monoclinic WMoN (C2/m, no. 12) / DFT (PBEsol) / electron-phonon coupling constant λ: 0.652 / electrons' mean free path at 300 K: 3.514 nm
TaPd2 (Immm) / DFT (PBEsol) / electron-phonon coupling constant λ: 0.414 / electrons' mean free path at 300 K: 8.361 nm
TaIr3Al2 (P4/mmm) / r2SCAN meta-GGA (remark: doubtful) / electron-phonon coupling constant λ: 0.398
cubic Ta$_5$Mo$_3$ (Im$\bar{3}$m, no. 229) / r2SCAN meta-GGA / electron-phonon coupling constant λ: 0.703 / electrons' mean free path at 300 K: 5.543 nm
orthorhombic CaAg$_3$Zn$_2$ (Cmmm, no. 65) / r2SCAN meta-GGA / electron-phonon coupling constant λ: 0.478 / electrons' mean free path at 300 K: 9.850 nm
orthorhombic NbRuRhPt (Pmmm, no. 47), cell parameters taken from MoRuRhPt / r2SCAN meta-GGA / electron-phonon coupling constant λ: 0.242 / electrons' mean free path at 300 K: 14.44 nm
monoclinic SrLaN$_4$ (C2, no. 5) / r2SCAN meta-GGA / electron-phonon coupling constant λ: 0.424 / electrons' mean free path at 300 K: 5.670 nm
orthorhombic ZnZr$_3$ (Pmmn, no. 59), cell parameters taken from MgZr$_3$ / r2SCAN meta-GGA / electron-phonon coupling constant λ: 0.771 / electrons' mean free path at 300 K: 1.575 nm
TaNiSi (C2/m) / r2SCAN meta-GGA / electron-phonon coupling constant λ: 0.364 / electrons' mean free path at 300 K: 5.903 nm
cubic MgNbCu$_4$ (F$\bar{4}$3m, no. 216), cell parameters taken from MgZrCu$_4$ / r2SCAN meta-GGA / electron-phonon coupling constant λ: 0.501 / electrons' mean free path at 300 K: 3.072 nm
orthorhombic SrCuGa$_2$Sn (Imm2, no. 44) / r2SCAN meta-GGA / electron-phonon coupling constant λ: 0.508 / electrons' mean free path at 300 K: 8.112 nm
PtAg3 (Pm-3m) / DFT (PBEsol) / electron-phonon coupling constant λ: 0.133 / electrons' mean free path at 300 K: 38.24 nm
cubic ZrIn$_6$ (Fm$\bar{3}$m, no. 225) / DFT (PBEsol) (remark: doubtful: two programs disagree under PBEsol) / electron-phonon coupling constant λ: 0.973
YN2 (C2/c) / DFT (PBEsol) / electron-phonon coupling constant λ: 0.639 / electrons' mean free path at 300 K: 3.860 nm
Ti2NbIn (Fm-3m) / r2SCAN meta-GGA / electron-phonon coupling constant λ: 0.402 / electrons' mean free path at 300 K: 4.138 nm
Ca3Pd2 (Immm), on the lattice of Ca3Ag2 / DFT (PBEsol) / electron-phonon coupling constant λ: 0.356 / electrons' mean free path at 300 K: 8.481 nm
Sc3AlC (Cmmm) / r2SCAN meta-GGA (remark: doubtful) / electron-phonon coupling constant λ: 0.242 / electrons' mean free path at 300 K: 4.507 nm
orthorhombic RuB$_2$ (Pmmn, no. 59) / DFT (PBEsol) / electron-phonon coupling constant λ: 0.396 / electrons' mean free path at 300 K: 8.195 nm [measured: electron–phonon coupling constant = 0.45 (polycrystal, by McMillan's formula, McMillan formula)]
cubic VSn (P2$_1$3, no. 198) / DFT (PBEsol) / electron-phonon coupling constant λ: 0.323 / electrons' mean free path at 300 K: 4.222 nm
Heusler Cu$_2$ZnAl / r2SCAN meta-GGA / electron-phonon coupling constant λ: 0.251 / electrons' mean free path at 300 K: 25.85 nm
cubic TiMoNbIr (F$\bar{4}$3m, no. 216), cell parameters taken from TiTaNbIr / DFT (PBEsol) / electron-phonon coupling constant λ: 0.835 / electrons' mean free path at 300 K: 7.125 nm
cubic NbIr$_7$ (Fm$\bar{3}$m, no. 225), cell parameters taken from ZrIr$_7$ / DFT (PBEsol) / electron-phonon coupling constant λ: 0.474 / electrons' mean free path at 300 K: 6.719 nm
rock-salt NbC (Fm$\bar{3}$m, no. 225), (110) in-plane biaxial strain of +1% / DFT (PBEsol) / electron-phonon coupling constant λ: 0.850 / electrons' mean free path at 300 K: 3.780 nm [measured: unstrained NbC (Fm-3m): electron–phonon coupling constant = 0.61]
orthorhombic Zr$_3$Ir$_2$NiZnAl$_2$ (Amm2, no. 38) / DFT (PBEsol) (remark: doubtful) / electron-phonon coupling constant λ: 0.446